Computed values

NiHfSi2 (Pmn21, orthorhombic), constrained to the NiPtSi2 lattice
functional: hybrid DFT (HSE06)
theoretical energy gap: 0.00 eV

NiAgBa2Sb2 (P-6m2, hexagonal)
functional: DFT (r2SCAN)
formation energy: -0.77 eV/atom

Cu3Au4Co (Pmmm, orthorhombic)
functional: PBEsol+DMFT
largest screened d-shell local moment in the paramagnetic phase: 1.821 μ_B
maximum short-time (τ = 0) d-shell moment: 1.942 μ_B

SnZrSe2S2 (P-4, tetragonal), under 3 GPa
functional: DFT (PBEsol)
cell volume per atom: 25.2 A^3/atom

ZnCdTe2 (Aem2, orthorhombic)
functional: PET-OMat-S (machine-learned potential)
total energy with respect to the I-42d-ordered phase: 2.189 meV atom⁻¹

Sc3IrZn2 (I4/mmm), I4/mmm order with 56% unlike pairs
functional: PET-OMat-S (machine-learned potential)
formation energy: -0.63 eV/atom

Al2InZr (P4/mmm, tetragonal)
functional: DFT (PBEsol)
theoretical energy gap: 0.00 eV

MnLiK2H6 (P-3m1, trigonal)
functional: PET-OMat-S (machine-learned potential)
formation energy: -0.23 eV/atom

CuRuF6 (P-31c, trigonal), constrained to the RuAgF6 lattice
functional: hybrid DFT (HSE06)
largest local magnetic moment (spin contribution): 1.855 μ_B

CsCl-type BaO
functional: DFT (PBEsol)
formation energy: -2.31 eV/atom
observed: BaO (NaCl type, Fm-3m): formation enthalpy = -553.5 kJ/mol, or -2.868 eV/atom (298 K)

UNCl (P4/nmm, tetragonal), uniaxially strained by +3% along [001]
functional: LDA+U
theoretical energy gap: 0.58 eV

δ′-Ti2N (I41/amd, tetragonal)
functional: LDA (VWN)
near-Fermi-level density of states (DOS, window half-width ≈ 0.2 eV): 0.435 states/eV per atom

MoNb2S4Se2 (P-6m2, hexagonal)
functional: r2SCAN+rVV10
cell volume per atom: 20.5 A^3/atom

La2Pd3Au4 (Fmmm), -2% biaxial strain in the (100) plane
functional: SOGGA
near-Fermi-level density of states (DOS, window half-width ≈ 0.2 eV): 0.406 states/eV per atom

Mg3Hg2Te5 (R3m, rhombohedral)
functional: DFT (PBEsol)
formation energy: -0.54 eV/atom

Li4Ga2Al2Se3S5 (P1)
functional: DFT (PBEsol)
cell volume per atom: 21.1 A^3/atom

CoOs4Hf5 (P4/mmm, tetragonal), -3% equibiaxial strain in (001)
functional: AM05
theoretical energy gap: 0.00 eV

SnGe4Se5 (C2/m)
functional: SevenNet-l3i5 (machine-learned potential)
lowest zone-center optical phonon frequency (negative if imaginary): -80.14 cm⁻¹

IrBa3O6 (C2/m, monoclinic), +2.4% equibiaxial strain in (010)
functional: DFT (r2SCAN)
cell volume per atom: 17.3 A^3/atom

YSc5AlN7 (R3m)
functional: SevenNet-l3i5 (machine-learned potential)
bulk elastic modulus: 188 GPa

Ir2Nb3Zr3 (Pmm2, orthorhombic), +3.38% shear deformation between [100] and [001]
functional: DFT (r2SCAN)
near-Fermi-level density of states (DOS, window half-width ≈ 0.2 eV): 0.806 states/eV per atom
strain energy: 2.839 meV atom⁻¹
τ: 1.495 GPa

Be2Hg2MgTe5 (R3m, rhombohedral)
functional: DFT (r2SCAN)
electron effective mass m*: 0.11 m_0

3R-Nb2CS2, uniaxially strained by -0.8% along [11-20]
functional: vdW-DF2
near-Fermi-level density of states (DOS, window half-width ≈ 0.2 eV): 0.332 states/eV per atom

Ti5Zr3Si8 (Pm, monoclinic)
functional: WC
theoretical energy gap: 0.00 eV

Ni3W (P4/mmm, tetragonal)
functional: PBEsol+SOC
near-Fermi-level density of states (DOS, window half-width ≈ 0.2 eV): 1.395 states/eV per atom

Ag3AsO3 (R3c, rhombohedral), -0.75% equibiaxial strain in (0001)
functional: DFT (PBEsol)
cell volume per atom: 13.7 A^3/atom

K2NiF4-type Ca2GeO4 (I4/mmm, tetragonal), -0.75% equibiaxial strain in (001)
functional: DFT (r2SCAN)
cell volume per atom: 11.6 A^3/atom
observed: unstrained Ca2GeO4 (Pnma): volume = 14.46 Å³/atom (295 K, diffraction)

Pt2Fe3 (P-3m1, trigonal)
functional: RPA@PBEsol
remark: doubtful: it includes the strain energy of another functional's geometry
formation energy: 0.03 eV/atom

C2H8N2 (P21/c, monoclinic), under 2 GPa
functional: r2SCAN+D3(BJ)
remark: doubtful
hole eff. mass (directional harmonic avg.): 1.086 m_0

Mg2Ca6CN (P4/mmm, tetragonal), under 1 GPa
functional: hybrid DFT (HSE06)
near-Fermi-level density of states (DOS, window half-width ≈ 0.2 eV): 0.660 states/eV per atom

RbTe (P-62m, hexagonal), under 2 GPa
functional: LC-ωPBE
theoretical energy gap: 5.92 eV

PbPtTi (F-43m, cubic), constrained to the HfPtPb lattice
functional: DFT (LDA)
bulk elastic modulus: 104 GPa